Computed values

Within PET-OMAD-S (machine-learned potential), Sc3AlO6 (Cm) (+1.6% uniaxial strain along [010], other dimensions held) is found to have a strain-induced change in total energy of 2.833 meV/atom and a σ_uniaxial (tensile > 0) of 5.000 GPa.

Within PBE+D3(BJ), Li₂CuBi (Fm-3m, #225) (under an applied pressure of 8 GPa) is found to have a density of states within about 0.2 eV of the Fermi energy of 0.302 states/eV per atom and an average vF of 7.949 10⁵ m/s.

Within SevenNet-0 (machine-learned potential), GaBAl₂N₄ (P3m1, #156) is found to have a single-crystal elastic constant C11 of 197.1 GPa, a single-crystal elastic constant C12 of 282.1 GPa, a single-crystal elastic constant C13 of 115.3 GPa, a single-crystal elastic constant C33 of 452.8 GPa and a single-crystal elastic constant C44 of 75.79 GPa.

Within PET-OMAD-S (machine-learned potential), CaCdIn₁₀ (P6/mmm, #191) is found to have a volume of 27.9 Å³ per atom.

Within PW91, cubic PbHfO3 (Pm-3m) is found to have a volume of 14.4 Å³ per atom. In the lab, PbHfO3 (Pbam) shows a volume of 14.12 Å³/atom (diffraction).

Pt₂Zn₃ (P6₃/mmc, #194) was studied in PBEsol, where its mass density equals 11.62 g/cm³, its average distance from each atom to its closest neighbor equals 2.535 Å, its unit-cell parameter a equals 3.931 Å, its lattice constant c equals 12.52 Å and its mean distance between the Zn site and its first-shell neighbors equals 2.768 Å.

LiBiBr₄ (C2/m, #12) was studied in MACE-MPA-0+D3(BJ) (machine-learned potential), where its ΔEf equals -1.29 eV/atom.

B1 zirconium nitride was studied in rSCAN, where its volume equals 12.0 Å³ per atom. When ZrN (Fm-3m) is measured, the volume is 11.99 Å³/atom (diffraction).

rutile hafnium oxide was studied in LDA, where its calculated minimum vertical band gap equals 3.844 eV. Experiment gives HfO2 (phase not stated) a smallest direct gap of 5.9 eV.

CdZn3Te4 (P3m1) (-2.4% biaxial strain in the (0001) plane) was studied in r2SCAN, where its hole effective mass (harmonic mean over directions) equals 0.316 mₑ.

Zn₆S₂Se₃Te (P3m1, #156) was studied in PET-MAD-S 1.6 (machine-learned potential) (remark: without LO-TO splitting), where its ω_max(Γ) equals 325 cm⁻¹.

LuSnAlC₂ (P-4m2, #115) was studied in PET-OMAD-S (machine-learned potential), where its lowest Γ-point phonon frequency excluding acoustic modes (imaginary reported as negative) equals -62.78 cm⁻¹.

Within SevenNet-l3i5 (machine-learned potential), NbRu₂IrO₈ (Cmm2, #35) (+2% strain applied along the [001] axis) is found to have a strain-induced change in total energy of 2.537 meV/atom and a σ_uniaxial (tensile > 0) of 3.936 GPa.

Sn₂Cd₂SeTe₃ (Pmm2, #25) was studied in rev-vdW-DF2, where its ΔEf equals -0.33 eV/atom.

Pb₂OF₂ (C2/m, #12) was studied in r2SCAN+rVV10, where its ΔEf equals -2.04 eV/atom.

MnFeF₄ (Cmmm, #65) was studied in PBEsol, where its magnetization M equals 0.17 μB/atom.

Within PBEsol, a sheet of ZrTiSe3Te is found to have a ΔEf of -1.08 eV/atom.

TaSbO₅ (I4mm, #107) was studied in r2SCAN (remark: doubtful), where its hole effective mass (harmonic mean over directions) equals 1.504 mₑ.

Within RPBE, Ta₂NbN₃ (P3, #143) (-2.4% strain applied along the [11-20] axis) (remark: doubtful: the average over energy may be far from the value at the Fermi level itself, and can even change the other way) is found to have a density of states within about 0.4 eV of the Fermi energy of 0.124 states/eV per atom.

Zn₄ZrP₂As₂ (P4/mmm, #123) was studied in PBEsol, where its single-crystal elastic constant C33 equals 174.0 GPa and its single-crystal elastic constant C44 equals 24.98 GPa.

Within PET-OMat-S (machine-learned potential), ordered Al₀.₅In₀.₅ (P4/mmm, #123) (remark: doubtful: it relaxed to a cell whose proportions differ from the given one's by over 8%) is found to have a bulk modulus B0 of 48 GPa.

WTi₃Te₈ (P-6m2, #187) was studied in rVV10, where its GH equals 17.04 GPa, its modulus of elasticity (Hill average) equals 44.21 GPa, its single-crystal elastic constant C11 equals 88.80 GPa, its single-crystal elastic constant C12 equals 30.72 GPa, its single-crystal elastic constant C13 equals 15.08 GPa and its single-crystal elastic constant C33 equals 47.86 GPa.

h-boron nitride (P6₃/mmc, #194) (-0.8% strain applied along the [11-20] axis) was studied in rev-vdW-DF2, where its volume equals 8.9 Å³ per atom. Measurements on unstrained BN (P63/mmc) find a volume of 9.04 Å³/atom (diffraction).

AuInCl4 (R-3m) was studied in PET-OMat-S+D3(BJ) (machine-learned potential), where its lowest Γ-point phonon frequency excluding acoustic modes (imaginary reported as negative) equals -104.3 cm⁻¹.

Within rVV10, 2H delafossite copper indium oxide is found to have a volume of 14.3 Å³ per atom. In experiments on CuInO2 (R-3m), the volume is 13.60 Å³/atom (diffraction).

Within r2SCAN, ZnCdTe2 (P-4m2) (at 4.5 GPa) is found to have a volume of 29.2 Å³ per atom.

A 2D sheet of PbZrBr₆ (-1.5% equibiaxial in-plane strain) was studied in PET-OMAD-S (machine-learned potential), where its strain-induced change in total energy equals 1.203 meV/atom and its mean in-plane 2D stress (positive = tensile) equals -0.221 N/m.

CaPb2Sn3O9 (P4mm) was studied in HSE06, where its calculated minimum vertical band gap equals 3.586 eV.

CrO3 (Ama2) (+1.5% uniaxial strain along [001]) was studied in PET-OMAD-S+D3(BJ) (machine-learned potential), where its volume equals 13.9 Å³ per atom. In the lab, unstrained CrO3 (Ama2) shows a volume of 14.71 Å³/atom (diffraction).

Within optB88-vdW, CaPbHfTiO₆ (Pm, #6) (under an applied pressure of 6 GPa) (remark: doubtful) is found to have an average electron effective mass of 1.01 mₑ.

Within PET-MAD-S 1.6+D3(BJ) (machine-learned potential), Mo₄S₃Se₃Te₂ (Pm, #6) ((001) plane strained biaxially by -2%) is found to have a volume of 20.1 Å³ per atom.

Within PBE+U, Ca3Mn4BiO12 (Pm) is found to have a unit-cell parameter a of 5.387 Å, a cell parameter along the b axis of 7.606 Å, a lattice constant c of 5.496 Å and an angle β between the conventional lattice vectors a and c of 90.40 °.